Calculated properties

HSE06@PBE predicts that the trigonal AlGaInP3 (11-20) surface (P3m1, trigonal) (5.9 Å thick film) has a computed E_gap of 1.2 eV.
optB88-vdW predicts that a sheet of TaPtAs2Br2 (Pm) (1 layer) has a computed E_gap of 0.0 eV.
PBE+D3 gives the tetragonal ordered In0.6Ga0.4P (100) surface (I-4m2, tetragonal) (6.1 Å thick film) a computed E_gap of 0.5 eV.
PBEsol+D3(BJ) gives CsInF3 (Fm-3m) a computed E_gap of 2.3 eV.
DFT-PBEsol gives the rhombohedral Ge2NiPtTi2 (11-20) surface (R3m, rhombohedral) (6.1 Å thick film) a computed E_gap of 0.0 eV.
DFT (LDA) gives cubic La4NP3 (Pm-3m, cubic) a computed E_gap of 0.0 eV.
HSE06@PBE predicts that SnGeO4 (Cmmm) has a computed E_gap of 2.8 eV.
RPBE gives rhombohedral GeMg2O6Ti (R3, rhombohedral) a computed E_gap of 3.2 eV.
When bulk O5Ta2 (phase not stated) is measured, the band gap is 4.2 eV (300 K). HSE06@PBE gives the orthorhombic O5Ta2 (100) surface (Pmmn, orthorhombic) (9.6 Å thick film) a computed E_gap of 4.2 eV.
HSE03 predicts that trigonal AlLiS2 (P3m1, trigonal) has a computed E_gap of 2.4 eV.
Experiment gives CdTe (P63mc) a band gap of 1.47 eV (film, UV-Vis absorption). PBE0@PBE predicts that the wurtzite CdTe (10-10) surface (P63mc, hexagonal) (11.9 Å thick film) has a computed E_gap of 2.6 eV.
HSE06@PBE gives the trigonal F6GeKRb (11-20) surface (P3m1, trigonal) (5.9 Å thick film) a computed E_gap of 7.7 eV.
DFT-HSE06 gives a 2D form of monoclinic S4SnZr (P2/m, monoclinic) (1 monolayer) a computed E_gap of 1.2 eV.
DFT-PBEsol gives SnSb2S2Te2 (R3m) a computed E_gap of 0.0 eV.
In the lab, bulk AgIn2 (C16, I4/mcm) shows a band gap of 0 eV (a metal, no gap). DFT-PBEsol gives the φ-AgIn2 (101) surface (I4/mcm, tetragonal) (6.7 Å thick film) a computed E_gap of 0.0 eV.
optB88-vdW predicts that the trigonal Co2Fe (0001) surface (P-3m1, trigonal) (6.2 Å thick film) has a computed E_gap of 0.0 eV.
In the lab, ScPb2NbO6 (alloy, Pm-3m) shows a band gap of 3.2 eV (optical absorption edge). SCAN predicts that ScPb2NbO6 (Amm2) has a computed E_gap of 3.2 eV.
Experimentally, bulk CdCl2 (R-3m) has a band gap of 6.4 eV (single crystal, near-normal-incidence reflectance). HSE06@PBE predicts that a 2D form of rhombohedral CdCl2 (R-3m, rhombohedral) (3-layer) has a computed E_gap of 5.0 eV.
DFT-PBEsol predicts that a (11-20) surface slab of Bi (approximately 14 Å thick, with Sn on the outermost Bi sites) has a computed E_gap of 0.0 eV.
revPBE predicts that the orthorhombic ordered Sc0.5Ga0.5N (010) surface (Pmmn, orthorhombic) (9.0 Å thick film) has a computed E_gap of 1.6 eV.
Experiment gives bulk GaLiSe2 (Pna21) a band gap of 3.34 eV (single crystal, 298 K). DFT (LDA) predicts that the rhombohedral GaLiSe2 (11-20) surface (R3m, rhombohedral) (4.1 Å thick film) has a computed E_gap of 2.4 eV.
In the lab, GaMnNi2 (phase not stated) shows a band gap of 0 eV (metallic, no gap). AM05 gives tetragonal GaMnNi2 (I4/mmm, tetragonal) a computed E_gap of 0.0 eV.
HSE06@PBE predicts that tetragonal CaO6Pb2Sr (I-42m, tetragonal) has a computed E_gap of 0.9 eV.
In experiments on bulk HfO2 (amorphous), the band gap is 5.7 eV (electron energy loss spectroscopy). DFT-HSE06 predicts that the (001) surface of rutile HfO2 (P42/mnm) (4.8 Å film) has a computed E_gap of 3.9 eV.
In the lab, O4TaY (P2/c) shows an optical gap of 5.1 eV (at an unstated temperature, from absorption and luminescence, on a powder). HSE06@PBE predicts that the monoclinic O4TaY (100) surface (P21, monoclinic) (10.3 Å thick film) has a computed E_gap of 4.9 eV.
HSE06@PBE predicts that the orthorhombic ordered Sn0.5Si0.5O2 (100) surface (Pmn21, orthorhombic) (7.4 Å thick film) has a computed E_gap of 2.2 eV.
PBE0@PBE predicts that phenacite-type Ge3N4 has a computed E_gap of 4.4 eV.
Measurements on Bi2Te3 (R-3m) find a band gap of 0.15 eV (0 K). HSE06@PBE predicts that rhombohedral Bi2Te3 (R-3m, rhombohedral) has a computed E_gap of 0.5 eV.
In experiments on bulk PdSb (B8_1, P63/mmc), the band gap is 0 eV (a metal, no gap). revPBE gives a (11-20)-oriented surface of sudburyite (PdSb) (8.1 Å thick film) a computed E_gap of 0.0 eV.
DFT (LDA) predicts that the orthorhombic AgCa (100) surface (Cmcm, orthorhombic) (8.1 Å thick film) has a computed E_gap of 0.0 eV.
DFT-PBEsol gives a 2D form of monoclinic ordered Hf0.5Ti0.5S2 (P2/m, monoclinic) (2-layer) a computed E_gap of 0.3 eV.
DFT (LDA) gives the cubic GaLiMg2 (110) surface (Fm-3m, cubic) (9.2 Å thick film) a computed E_gap of 0.0 eV.